First-principles data

WC gives ordered AlP0.5As0.5 in R3m, #160 an average volume per atom of 21.7 Å3/atom.

PET-OMat-S (machine-learned potential) predicts that Co2NiAgAl4 in Pmmm, #47 has an average volume per atom of 12.9 Å3/atom.

In the lab, unstrained Sb2O3 (Fd-3m) shows a volume of 17.34 Å³/atom (diffraction). rev-vdW-DF2 predicts that Sb2O3 in Fd-3m, #227 (biaxial ε_∥ = +0.5%, (001) plane) has an average volume per atom of 17.2 Å3/atom.

DFT-PBE predicts that Co3NiCu2 in Cm (-2% uniaxial strain along [010]) has an average volume per atom of 11.2 Å3/atom.